{"formula": "cubic antiperovskite Ca3SnO", "xc": "SevenNet-0 (machine-learned potential)", "formation energy [eV per atom]": -1.67}
{"formula": "beta-tridymite SiO2", "sg": "P63/mmc", "xc": "Vashishta (force field)", "lowest optical phonon at the zone centre (negative if imaginary) [cm⁻¹]": -156.0}
{"formula": "hexagonal diamond Si", "sg": "P63/mmc", "xc": "DFT-LDA", "lowest optical phonon at the zone centre (negative if imaginary) [cm⁻¹]": 92.20}
{"formula": "trigonal Mg3STe2", "sg": "P3m1", "xc": "PET-OMAD-S+D3(BJ) (machine-learned potential)", "elastic constant C44 [GPa]": 9.48, "Poisson's ratio (Hill average)": 0.375, "longitudinal speed of sound in a polycrystal [km/s]": 4.084, "transverse speed of sound in a polycrystal [km/s]": 1.827, "elastic Debye temperature [K]": 201.3}
{"formula": "SnPt2S6", "sg": "P-31m", "xc": "rev-vdW-DF2", "formation energy [eV per atom]": -0.55}
{"formula": "zinc-blende SiGe", "sg": "F-43m", "xc": "GFN1-xTB (tight binding)", "volume [Å³ per atom]": 23.1}
{"formula": "trigonal InGaAl2Sb4", "sg": "P3m1", "xc": "PET-MAD-S 1.6 (machine-learned potential)", "formation energy [eV per atom]": -0.23}
{"formula": "monoclinic Ta3SbN4O4", "sg": "Cm", "xc": "r2SCAN meta-GGA", "theoretical band gap [eV]": 2.69}
{"formula": "tetragonal Y3Ti3Al2C2", "sg": "P4mm", "xc": "r2SCAN+D3(BJ)", "theoretical band gap [eV]": 0.00}
{"formula": "hcp Ag", "sg": "P63/mmc", "xc": "LDA+SOC", "theoretical band gap [eV]": 0.00, "experiment": "Ag (Fm-3m): band gap 0 eV (a metal, no gap)"}
{"formula": "tetragonal CsKMgSe2", "sg": "P-4m2", "case": "on the lattice of CsKMgTe2", "xc": "PBEsol+SOC", "remark": "doubtful", "hole mass (harmonic mean over directions) [m_e]": 1.704}
{"formula": "Al8As7Sb", "sg": "Pm", "case": "-1.2% uniaxial strain along [010]", "xc": "DFT (PBEsol)", "hole mass (harmonic mean over directions) [m_e]": 0.287, "energy relative to the unstrained cell [meV/atom]": 1.084, "uniaxial stress, positive in tension [GPa]": -1.220}
{"formula": "trigonal Sc3AlIn2N6", "sg": "P31m", "xc": "DFT (PBEsol)", "electron effective mass [electron masses]": 0.24}
{"formula": "rhombohedral CaCl2", "sg": "R-3m", "case": "on the lattice of CdCl2", "xc": "PBE+D3(BJ)", "static dielectric constant": 5.1, "experiment": "unstrained CaCl2 (deformed rutile, Pnnm): static permittivity 10.5"}
{"formula": "rhombohedral InAlN2", "sg": "R-3m", "case": "+1% biaxial strain in the (0001) plane", "xc": "DFT (PBEsol)", "volume [Å³ per atom]": 10.6}
{"formula": "trigonal HgBiS2", "sg": "P3m1", "case": "on the lattice of InBiS2", "xc": "r2SCAN meta-GGA", "density of states within about 0.2 eV of the Fermi level [states/eV per atom]": 0.552, "mean Fermi velocity [10⁵ m/s]": 2.778}